DFT results

Within optB88-vdW, CuNiRuNb (#47) is found to have an E$_f$ of -0.15 eV/atom. ordered Ba$_2$Zn$_{0.5}$Cd$_{0.5}$ (#65) (-3% biaxial strain parallel to (001)) was studied in HSE06, where its near-Fermi-level density of states (DOS, window half-width ≈ 0.2 eV) equals 0.858 states/eV per atom, its strain energy equals 8.639 meV per atom and its avg. in-plane stress (+ = tension) equals -1.039 GPa. Within PBEsol, Ca2Cu2AsSb (P-6m2) is found to have a compression modulus of 63 GPa. ordered Cd$_{0.75}$Zn$_{0.25}$S (#156) was studied in PET-OMat-S (machine-learned potential), where its mean atomic volume equals 24.7 Å³ per atom. Within GLLB-SC, Cd$_3$BeSTe$_3$ (#156) is found to have a harmonic mean of the directional hole effective masses of 0.289 mₑ. Within r2SCAN+rVV10, ordered Sn$_{0.25}$Ge$_{0.75}$S$_{0.75}$Te$_{0.25}$ (#6) is found to have a calculated density of 4.841 g cm⁻³, an average nearest-neighbor distance ⟨d$_{NN}$⟩ of 2.511 Å, a lattice parameter a of 4.728 Å, a b lattice parameter of 3.826 Å, a cell parameter along the c axis of 10.63 Å and a cell angle beta (conventional cell) of 90.78 °. Within optB88-vdW, ordered In$_{0.25}$Ga$_{0.75}$As$_{0.5}$Sb$_{0.5}$ (#160) is found to have an E$_f$ of -0.19 eV/atom. Within LDA, PtCd2 (Fm-3m) is found to have a near-Fermi-level density of states (DOS, window half-width ≈ 0.2 eV) of 0.309 states/eV per atom and an average v$_F$ of 10.52 10⁵ m/s. BiZrLi (#129) was studied in HSE06, where its near-Fermi-level density of states (DOS, window half-width ≈ 0.2 eV) equals 0.579 states/eV per atom, its Voigt–Reuss–Hill shear modulus equals 12.66 GPa, its Young's modulus (Voigt–Reuss–Hill average) equals 34.17 GPa, its C11 equals 74.45 GPa, its C12 equals 23.11 GPa and its C13 equals 18.37 GPa. ordered BeSn$_{0.5}$Ge$_{0.5}$PAs (#5) was studied in LDA, where its E$_f$ equals -0.20 eV/atom. YLaSeS (#160) was studied in PET-MAD-S 1.6 (machine-learned potential), where its compression modulus equals 81 GPa. Within PBEsol, Rb$_2$TeBr$_6$ (#87) is found to have a calculated VBM–CBM gap of 1.95 eV. In experiments on Rb2TeBr6 (Fm-3m), the band gap is 2.19 eV (experimental optical value tabulated in a review). Within PET-OMat-S (machine-learned potential), Zn$_2$Mg$_3$Cu (#38) (using the AgMg$_3$Zn$_2$ cell parameters) (remark: without LO-TO splitting) is found to have a maximum zone-center phonon frequency (no LO-TO splitting) of 277 cm⁻¹. AlHf$_2$ (#140) was studied in r2SCAN, where its lattice parameter a equals 6.794 Å, its cell parameter along the c axis equals 5.260 Å, its calculated density equals 10.51 g cm⁻³, its average nearest-neighbor distance ⟨d$_{NN}$⟩ equals 2.808 Å and its average distance between Al and its 10 nearest neighbours equals 2.843 Å. In the lab, AlHf2 (I4/mcm) shows a = 6.776, c = 5.372 Å and a density of 10.283 g/cm³ (X-ray). NiBa (#194) was studied in PBEsol, where its softest optical mode frequency at q = 0 (negative if unstable) equals 41.24 cm⁻¹. AlAsSiS (#156) was studied in GAM, where its calculated VBM–CBM gap equals 1.45 eV. MnP-type NiGe (-1.5% strain applied along the [010] axis) was studied in PBEsol (remark: doubtful), where its strain energy equals 0.539 meV per atom. AuPtSr$_4$ (#123) was studied in HSE06, where its compression modulus equals 29 GPa. Within HSE06, GaInZn$_2$Sr (#107) is found to have a calculated VBM–CBM gap of 0.00 eV. SrO$_2$ (#63) (+2.25% strain applied along the [001] axis) was studied in LDA, where its average electronic part of the relative permittivity equals 2.884 and its directionally averaged long-wavelength refractive index equals 1.698. CaZnO2 (Cmcm) was studied in SevenNet-l3i5+D3(BJ) (machine-learned potential), where its softest optical mode frequency at q = 0 (negative if unstable) equals -81.43 cm⁻¹. CsIF6 (R-3) was studied in r2SCAN, where its electron band mass equals 2.43 mₑ. CuBa$_2$ (#12) was studied in r2SCAN, where its lattice parameter a equals 5.659 Å, its b lattice parameter equals 5.667 Å, its cell parameter along the c axis equals 8.071 Å, its calculated density equals 4.632 g cm⁻³, its average nearest-neighbor distance ⟨d$_{NN}$⟩ equals 3.377 Å and its average distance between Cu and its 8 nearest neighbours equals 3.380 Å. Within PET-OMat-S (machine-learned potential), Sn4Cd2SeTe5 (P3m1) is found to have an E$_f$ of -0.32 eV/atom.